rev-vdW-DF2 predicts that PtS₂Se₂Ta (space group #12) has a DOS within ~0.2 eV of EF of 0.546 states/eV per atom. GGA-PBE predicts that LiNaNbO₆Ta (space group #146) (+3.6% strain applied along the [0001] axis) has a volume per atom of 12.9 Å^3/atom. When SiO2 (amorphous) is measured, the electron mass is 0.5 m_e (film, tunnelling effective mass, thermally grown thin oxide, Fowler-Nordheim tunnelling). PBE+D3(BJ) predicts that SiO2 (space group P6222) (-0.75% biaxial strain in the (10-10) plane) has a conduction-band effective mass of 0.52 m0. GGA-PBEsol gives scandium(III) telluride (space group #15) ((001) biaxial strain, ε∥ = +3%, ε⊥ = 0) an average nearest-neighbor distance ⟨dNN⟩ of 2.938 Å, a shortest center-to-vertex distance in the Sc coordination polyhedron of 2.934 Å and a longest Sc–neighbour distance in the first coordination sphere of 3.062 Å. PET-OMat-S (machine-learned potential) predicts that CuS2 (space group Pa-3) (-2% uniaxial strain along [111]) has a ΔE vs. the undeformed cell of 2.013 meV atom⁻¹ and a uniaxial normal stress (compression negative) of -1.966 GPa. WC predicts that MnFeNi6 (space group P4/mmm) (at 10 GPa) has a DOS within ~0.4 eV of EF of 0.899 states/eV per atom, a spin polarization P close to the Fermi level of -13.13 % and a highest spin magnetic moment among all atomic sites of 2.968 μ_B. GGA-PBEsol gives C₂CrTa (space group #123) a C12 of 207.2 GPa, a C13 of 101.5 GPa, a C33 of 628.2 GPa, a C44 of 151.9 GPa, a highest spin magnetic moment among all atomic sites of 1.755 μ_B and a ν (Hill average) of 0.226. GGA-PBE predicts that Al₃Cu₅ (space group #187) has a volume per atom of 13.8 Å^3/atom. PBE+D3(BJ) predicts that WMo2VTe8 (space group Pm) (+0.5% biaxial strain in the (001) plane) has a DOS within ~0.4 eV of EF of 0.366 states/eV per atom, a ΔE vs. the undeformed cell of 0.623 meV atom⁻¹ and an average in-plane normal stress (+ tensile, − compressive) of 0.821 GPa. GGA-PBE predicts that Co₉NbTa₂ (space group #123) has a calculated electronic band gap of 0.00 eV. In the lab, N2TeTh2 (I4/mmm) shows a volume of 21.81 Å³/atom (diffraction). SevenNet-0+D3(BJ) (machine-learned potential) gives N₂TeTh₂ (space group #139) a volume per atom of 21.5 Å^3/atom. r2SCAN meta-GGA gives stishovite-type beryllium fluoride an E − E(P3121) of 248.5 meV atom⁻¹.